When SrAl<sub>2</sub>O<sub>7</sub>B<sub>2</sub> [R32, rhombohedral] is calculated with DFT-r2SCAN, the ε<sub>∞</sub> is 2.37, the frequency of the lowest-lying optic mode at the zone centre is 27 1/cm and the max. Gamma-point phonon frequency (incl. LO/TO splitting) is 1407 1/cm.

We ran r2SCAN+rVV10 on Hg<sub>2</sub>GeSe<sub>4</sub> [I-4, tetragonal] (remark: without LO-TO splitting) and found that its top zone-centre optical mode is 279 1/cm.

When Nb2Te6I [P21/c] is calculated with r2SCAN+rVV10, the atomic volume is 31.2 Å^3/atom.

We ran r2SCAN+rVV10 on BiTe [Fm-3m, cubic] and found that its enthalpy of formation is -0.07 eV/atom. Experimentally, BiTe (P-3m1) has a formation enthalpy of -34 kJ/mol (298 K, EMF of concentration cells).

We ran r2SCAN+D4 on Mo2BTeSe4 [P3m1] and found that its conduction-band effective mass is 0.80 m₀.

When ZnBa<sub>2</sub>TeO<sub>6</sub> [Fm-3m, cubic] is calculated with r2SCAN+rVV10, the enthalpy of formation is -2.29 eV/atom.

We ran DFT-PBEsol on Ba2SrUO6 [R-3] and found that its enthalpy of formation is -3.13 eV/atom. As measured, Ba2SrUO6 (perovskite type) has a formation enthalpy of -3257.3 kJ/mol (298.15 K, solution calorimetry).

We ran r2SCAN+rVV10 on AlB2-type Al<sub>2</sub>Th and found that its atomic volume is 23.3 Å^3/atom. When it is measured, the volume is 23.13 Å³/atom (diffraction).

When In<sub>7</sub>Rh [P2<sub>1</sub>/c, monoclinic] (no spin) is calculated with DFT-r2SCAN, the density ρ is 7.90 g/cm³, the cohesive energy E<sub>c</sub> is 2.97 eV/atom and the D(E<sub>F</sub>) is 0.37 per eV per atom.

We ran a calculation of effective masses (r2SCAN on HSE06+D3's structure, without spin-orbit coupling) on SnPbI<sub>4</sub> [Pmm2, orthorhombic] and found that its direction-averaged hole mass is 0.54 m₀, its electron DOS mass is 0.75 m₀, its electron effective mass in the lightest direction is 0.08 m₀, its maximum directional electron effective mass is 7.42 m₀, its interband spacing to the next-higher band at the electron band edge is 0.31 eV and its hole density-of-states effective mass is 0.89 m₀.

When Cu<sub>3</sub>NaK<sub>2</sub>P<sub>2</sub> [R-3m, rhombohedral] is calculated with DFT-r2SCAN, the density ρ is 3.30 g/cm³, the energy relative to competing phases is 81 meV atom⁻¹ and the cohesive energy E<sub>c</sub> is 3.00 eV/atom.

We ran a learned potential, which relaxed it where DFT didn't on TiSi [Cmcm, orthorhombic] and found that its equilibrium volume predicted by a machine-learned interatomic potential is 14.68 Å^3/atom, its MLFF formation energy at the MLFF-optimized geometry is -0.705 eV/atom and its ML-predicted energy above hull at the ML-relaxed geometry is -28 meV atom⁻¹.